Q: What does MS2 give for cubic Laves phase TmPt2 (remark: 4f moments left out)?
A: The magnetic moment per atom is 0.00 μ_B/atom.

Q: What does PBE+D3 give for LiCa3OsO6 [R-3c, #167] (remark: in its own antiferromagnetic order)?
A: The magnetic moment per atom is 0.00 μ_B/atom.

Q: What does PBE+U give for CrF3 [R-3c] (remark: in its own antiferromagnetic order)?
A: The magnetic moment per atom is 0.00 μ_B/atom.

Q: What does r2SCAN give for A15 Nb3Ge [Pm-3n, #223]?
A: The magnetic moment per atom is 0.13 μ_B/atom.

Q: What does optB88-vdW give for orthorhombic LuFeO3 [Pnma] (remark: in its own antiferromagnetic order)?
A: The magnetic moment per atom is 0.00 μ_B/atom.
In experiments on it, the saturation moment per atom is 0.0108 μB (orthoferrite, in a saturating field, weak ferromagnetic moment of canted antiferromagnet).

Task: estimate the MS2 result for Mn3Al2Si3O12 garnet (remark: in its own antiferromagnetic order).
Answer: magnetic moment per atom 0.00 μ_B/atom

Task: estimate the r²SCAN+D3 result for C14 YOs2 [P63/mmc, #194].
Answer: magnetic moment per atom 0.00 μ_B/atom

Q: What does HSEsol give for Mn4Nb2O9 [P-3c1, #165] (remark: in its own antiferromagnetic order)?
A: The magnetic moment per atom is 0.00 μ_B/atom.

Q: What does RPBE give for C15 YFe2 [Fd-3m]?
A: The magnetic moment per atom is 1.18 μ_B/atom.
Experiment gives it a saturation moment per atom of 1 μB (10 K, saturation magnetisation).

Task: estimate the PBE0 result for half-Heusler TiCoSb.
Answer: magnetic moment per atom 0.00 μ_B/atom

Task: estimate the PBE+D3 result for La4Cu6MnS10 [P-1, #2] (remark: D3 may have made this false; in its own antiferromagnetic order).
Answer: magnetic moment per atom 0.00 μ_B/atom

Q: What does SCAN give for Ba4Ru3O10 [Cmce, #64] (remark: in its own antiferromagnetic order)?
A: The magnetic moment per atom is 0.00 μ_B/atom.

Task: estimate the BLYP result for hcp Tb [P63/mmc] (remark: 4f moments left out).
Answer: magnetic moment per atom 0.00 μ_B/atom
As measured, it has a saturation moment per atom of 9.33 μB (observed saturation moment).

Task: estimate the PBE result for NaFeO2 [Pna21] (remark: in its own antiferromagnetic order).
Answer: magnetic moment per atom 0.00 μ_B/atom
As measured, NaFeO2 (R-3m) has a saturation moment per atom of 1.25 μB (in a saturating field, pulsed-field magnetization to 25 T).

Task: estimate the r²SCANh result for PbTaSe2 [P-6m2].
Answer: magnetic moment per atom 0.05 μ_B/atom

Task: estimate the optB86b-vdW result for Co3O4 [Fd-3m, #227] (remark: in its own antiferromagnetic order).
Answer: magnetic moment per atom 0.00 μ_B/atom

Task: estimate the BEEF-vdW result for C14 TiCr2.
Answer: magnetic moment per atom 0.00 μ_B/atom

Task: estimate the PBEsol result for BaNiF4 [Cmc21, #36] (remark: in its own antiferromagnetic order).
Answer: magnetic moment per atom 0.00 μ_B/atom

Q: What does vdW-DF-cx give for K3GdF6 [P21/c, #14]?
A: The magnetic moment per atom is 0.70 μ_B/atom.

Task: estimate the BLYP result for A15 V3Ge [Pm-3n, #223].
Answer: magnetic moment per atom 0.00 μ_B/atom

Q: What does PBE+D3 give for γ′-Ni3Al [Pm-3m, #221]?
A: The magnetic moment per atom is 0.18 μ_B/atom.
Experimentally, Ni3Al (Pm-3m) has a saturation moment per atom of 0.0563 μB (magnetization measurement).

Q: What does vdW-DF3-opt2 give for Zr3Al [Pm-3m, #221]?
A: The magnetic moment per atom is 0.00 μ_B/atom.

Task: estimate the rev-vdW-DF2 result for GdCd4O(BO3)3 [Cm].
Answer: magnetic moment per atom 0.39 μ_B/atom

Q: What does r²SCAN+U give for orthoferrite YbFeO3?
A: The magnetic moment per atom is 0.20 μ_B/atom.
In the lab, YbFeO3 (Pnma) shows a saturation moment per atom of 0.009 μB (orthoferrite, in a saturating field, weak ferromagnetic moment of canted antiferromagnet).